First-principles data

| crystal | space group | case | theory | atomic volume [A^3/atom] | measured |
|---|---|---|---|---|---|
| hcp copper | - | +1.5% biaxial strain in the (0001) plane | ADP (force field) | 12.0 | unstrained Cu (Fm-3m): volume 11.58 Å³/atom (diffraction) |
| CsGe₂LaO₆ | P4/mmm | - | r2SCAN | 12.0 | - |